Pb2TaSnO6 [P4/mmm] was studied in SevenNet-l3i5 (machine-learned potential), where its bulk modulus B equals 97 GPa. Within optB88-vdW, Bi2Sb2S3Se3 [R3m] (at 1 GPa) (remark: doubtful: the gap is so narrow that the bands may be inverted) is found to have a directional harmonic mean hole mass ⟨1/mh*⟩⁻¹ of 0.218 m_e. ScOs2 [P6_3/mmc] (+1% [1-100] uniaxial strain) was studied in DFT (r2SCAN), where its ρ_calc equals 14.20 g/cm^3, its mean nearest-neighbor separation equals 2.687 Å, its shortest Os–neighbor distance in the first coordination shell equals 2.478 Å, its maximum distance from Os to its first-shell neighbors equals 3.078 Å and its ⟨ε⊥⟩ equals -0.385 %. AgCu5Al2 [R-3m] was studied in PET-OMat-S (machine-learned potential), where its cell volume per atom equals 13.2 Å^3/atom. CsBa2 [P6_3/mmc] was studied in MACE-MPA-0 (machine-learned potential), where its enthalpy of formation equals 0.18 eV atom⁻¹. Pb2In2O5 [Ima2] was studied in DFT-PBE, where its ρ_calc equals 7.912 g/cm^3, its mean nearest-neighbor separation equals 2.188 Å, its a-axis lattice constant equals 16.11 Å, its length of lattice vector b equals 6.270 Å, its unit-cell edge length c equals 6.019 Å and its average Pb-site bond length (7 nearest neighbors) equals 2.713 Å. GeSi3O8 [C2/m] (+3% biaxial strain in the (100) plane, other dimensions held) was studied in DFT-PBE, where its directional harmonic mean hole mass ⟨1/mh*⟩⁻¹ equals 1.360 m_e and its mean in-plane stress (negative in compression) equals 17.76 GPa. Au (gold) [Im-3m] was studied in PBE+D3(BJ)+SOC (remark: doubtful: it includes the strain energy of another functional's geometry), where its structural energy difference ΔE relative to the fcc phase equals 27.71 meV atom⁻¹. Within MS2, LaScO3 [P3m1] (on the lattice of LaYO3) is found to have a theoretical electronic band gap of 3.72 eV. Experiment gives unstrained LaScO3 (Pnma) a band gap of 6.0 eV (onset of optical conductivity). Hf4WC5 [R-3m] (+2.4% uniaxial strain along [0001]) was studied in DFT-PBE, where its average DOS within approximately ±0.2 eV of the Fermi level equals 0.183 states/eV per atom, its strain energy per atom equals 9.778 meV atom⁻¹ and its longitudinal stress in uniaxial tension (+) or compression (−) equals 11.13 GPa. Within DFT-PBEsol, Ba2HfPbO6 [P4/mmm] is found to have an enthalpy of formation of -2.59 eV atom⁻¹. BaSrTi2O6 (BST50) [P4/mmm] was studied in DFT-PBEsol, where its theoretical electronic band gap equals 1.81 eV. Experimentally, Ba0.5Sr0.5TiO3 (alloy, Pm-3m) has an optical gap of 3.96 eV (film). Within r²SCAN+rVV10, ordered Sr0.5Ca0.5Br2 [P4/nmm] is found to have an electron band mass of 0.37 m_e. RuFe2Ni [P4/mmm] (+3% [001] uniaxial strain) was studied in DFT (r2SCAN), where its net spin moment equals 1.96 μB per atom. TaNbNi2Al4 [Cm] (pressurized to 7.5 GPa) was studied in DFT-PBEsol, where its a-axis lattice constant equals 8.770 Å, its length of lattice vector b equals 3.718 Å, its unit-cell edge length c equals 7.466 Å, its ρ_calc equals 7.518 g/cm^3, its mean nearest-neighbor separation equals 2.614 Å and its shortest Ta–neighbor distance in the first coordination shell equals 2.637 Å. Within optB88-vdW, BaHfS3 (barium hafnium sulfide) [I4/mcm] (remark: doubtful: it includes the strain energy of another functional's geometry) is found to have a relative energy E_rel (reference: P4mm structure) of -23.71 meV atom⁻¹. Within r²SCAN+rVV10, ordered Ge0.25Sn0.75O [Cm] is found to have an electron band mass of 0.36 m_e. Within PET-OMAD-S (machine-learned potential), BaSnO2S [P4/mmm] (pressurized to 3 GPa) is found to have a cell volume per atom of 17.2 Å^3/atom. TiMo [Cmmm] was studied in DFT (LDA), where its average DOS within approximately ±0.2 eV of the Fermi level equals 1.182 states/eV per atom and its Fermi velocity averaged over the Fermi surface equals 4.503 10⁵ m/s. zinc-blende cadmium telluride [F-43m] was studied in revPBE+D3(BJ), where its cell volume per atom equals 34.1 Å^3/atom. When CdTe (F-43m) is measured, the volume is 34.01 Å³/atom (diffraction). γ-iron was studied in revPBE (remark: not the ground state), where its average DOS within approximately ±0.2 eV of the Fermi level equals 1.731 states/eV per atom, its Fermi velocity averaged over the Fermi surface equals 3.246 10⁵ m/s, its near-EF spin polarization equals 31.28 %, its C11 equals -394.6 GPa, its C12 equals -337.2 GPa and its C44 equals 137.3 GPa. Experimentally, it has a C11 of 154 GPa (fcc, 1428 K), a C12 of 122 GPa (γ (fcc), single crystal, 1428 K, adiabatic, approximate) and a C44 of 77 GPa (γ (fcc), single crystal, 1428 K, adiabatic, approximate). Within MACE-MPA-0 (machine-learned potential), Al4P2BiSb [Pmm2] (-2.4% uniaxial strain along [010]) is found to have a softest optical mode frequency at q = 0 (negative if unstable) of 53.08 cm-1. Within MACE-MPA-0 (machine-learned potential), Pb2HfTiO6 [R3m] is found to have a C11 of 150.0 GPa, a C12 of 179.1 GPa, a C13 of 64.29 GPa, a C33 of 197.5 GPa and a C44 of -194.3 GPa. Within DFT (LDA), dreyerite (bismuth vanadate) (pressurized to 9 GPa) is found to have a theoretical electronic band gap of 2.08 eV.